Computed values

chalcopyrite copper gallium diselenide by HSE06 → a-axis length 5.650 Å, c lattice constant 11.11 Å, crystal density 5.455 g/cm³, ⟨dNN⟩ 2.431 Å, minimum first-shell distance around Se 2.429 Å, longest Se bond length in the first coordination shell 2.437 Å [measured: a = 5.618 Å, density 5.56 g/cm³ (chalcopyrite)]
Li5Zn4 [P-3m1, trigonal] by SCAN+rVV10 → calculated VBM–CBM gap 0.00 eV
HfAuIn [F-43m] by TASK → harmonic average of the effective mass of holes over crystal directions 0.450 m_e
Ba2TiTaO6 [Fm-3m, cubic] by BLYP → DOS within ~0.2 eV of EF 0.230 states/eV per atom
In2AlP2As [Cm], at 1 GPa by PBEsol → lowest optical phonon frequency at Γ (imaginary shown as negative) 40.76 cm-1
VNbCSn [P-3m1, trigonal] by r2SCAN → ρ(300 K) 25.5 μΩ cm
rhombohedral arsenic, [11-20] axis strained uniaxially by -3% by HISS → DOS within ~0.2 eV of EF 0.065 states/eV per atom
Pb5Si2C [Cmm2, orthorhombic] by MS-B86bl → DOS within ~0.2 eV of EF 0.442 states/eV per atom
Ta2Zr [C2/m, monoclinic] by optB88-vdW → DOS within ~0.4 eV of EF 1.331 states/eV per atom
Cu4SiP [R-3m, rhombohedral] by PBEsol → calculated VBM–CBM gap 0.00 eV
CoPt2Ni [P-1, triclinic] by PBEsol → V/N 13.1 Å3/atom
BiSbAlS4Br [Cm, monoclinic], (001) in-plane biaxial strain of -0.8% by r2SCAN+D3(BJ) → lowest optical phonon frequency at Γ (imaginary shown as negative) 52.56 cm-1
Fe3Ge [Pm-3m], -2% uniaxial strain along [111] by r2SCAN+SOC → DOS within ~0.2 eV of EF 0.389 states/eV per atom, maximum local spin moment 2.692 μ_B, maximum absolute site-resolved orbital moment m_orb 0.051 μ_B [measured: unstrained Fe3Ge (Pm-3m): ordered moment 2.2 μB (for Fe, by magnetisation measurements)]
In5GaAl2O12 [P1], +3% biaxial strain in the (100) plane by r2SCAN → a-axis length 5.920 Å, unit cell dimension b 6.302 Å, c lattice constant 6.332 Å, crystal density 6.260 g/cm³, ⟨dNN⟩ 1.974 Å, minimum first-shell distance around O 1.875 Å
IrPtO4 [Cmmm, orthorhombic] by LDA → DOS within ~0.4 eV of EF 0.544 states/eV per atom
diniobium nitride (Nb2N) [R-3m, rhombohedral] by PBEsol (remark: without LO-TO splitting) → ω_max(Γ) 548 cm-1
YFI2 [P63/mmc, hexagonal], (11-20) in-plane biaxial strain of +3% by DD-RSH-CAM → calculated minimum direct energy gap 4.552 eV
ScInCO [R-3m] by HSE06 → calculated minimum direct energy gap 0.626 eV
HfFeNiSi2 [I-4m2, tetragonal], [001] axis strained uniaxially by -1.6% by PBEsol → V/N 13.1 Å3/atom
B4 zinc oxide, [1-100] axis strained uniaxially by +0.5% by PET-OMAD-S+D3(BJ) (machine-learned potential) → V/N 11.6 Å3/atom [measured: unstrained ZnO (P63mc): volume 11.90 Å³/atom (293 K, diffraction)]
Mo6IrAl [Pm-3, cubic] by PET-MAD-S 1.6 (machine-learned potential) → K0 199 GPa
InAlSb2 [R3m], +0.8% uniaxial strain along [11-20] by HSEsol → calculated minimum direct energy gap 0.904 eV
ordered Rb0.5Na0.5Mg0.25Zn0.75As [Fmm2, orthorhombic], 1.5 GPa by BEEF-vdW → calculated minimum direct energy gap 0.347 eV
CaSi2 [P4332] by PBEsol → V/N 21.0 Å3/atom [measured: CaSi2 (P-3m1): volume 22.25 Å³/atom (diffraction)]